## w-boron arsenide, P = 16 GPa
r2SCAN results
remark: without LO-TO splitting
highest-frequency Γ mode without LO–TO splitting: 793 cm⁻¹
measured: BAs (zinc blende, F-43m) at ambient pressure: highest zone-centre phonon = 698 cm⁻¹ (single crystal, 294 K, Raman spectroscopy)

## FePdPt2 (space group P4/mmm)
EAM (force field) results
highest Γ-point phonon frequency of the simulation cell: 225.1 cm⁻¹
mixing energy relative to FePt3 and FePd3 in the Pm-3m structure: 28.42 meV atom⁻¹

## YNiGa2 (space group R-3m)
r2SCAN results
average volume per atom: 18 Å3/atom
measured: YNiGa2 (Cmcm): volume = 17.18 Å³/atom (diffraction)

## Al2AsSb (space group P3m1)
PBEsol results
calculated E_g^dir: 0.305 eV

## AuBiS2 (space group R-3m), ε_biax = +1.5% in the (0001) plane, all other strains zero
WC results
strain energy E_s: 3.457 meV atom⁻¹
half-trace of the in-plane stress tensor (compression negative): 1.233 GPa

## AlGa4P4Sb (space group R3m)
PBEsol results
average volume per atom: 22 Å3/atom

## epsilon-Bi2O3 (space group Pccn)
r2SCAN results
unit-cell edge length b: 12.69 Å
unit-cell parameter c: 5.603 Å
density ρ: 8.514 g cm⁻³
⟨d_NN⟩: 2.111 Å
avg. distance from Bi to its 5 NNs: 2.301 Å
measured: a = 4.955, b = 12.73, c = 5.585 Å (293 K, diffraction, on the paper's own axes); Bi2O3 (α (bismite), P21/c): density = 9.371 g/cm³ (X-ray)

## MgHgS2 (space group R3m)
HSE06 results
calculated band gap: 1.6 eV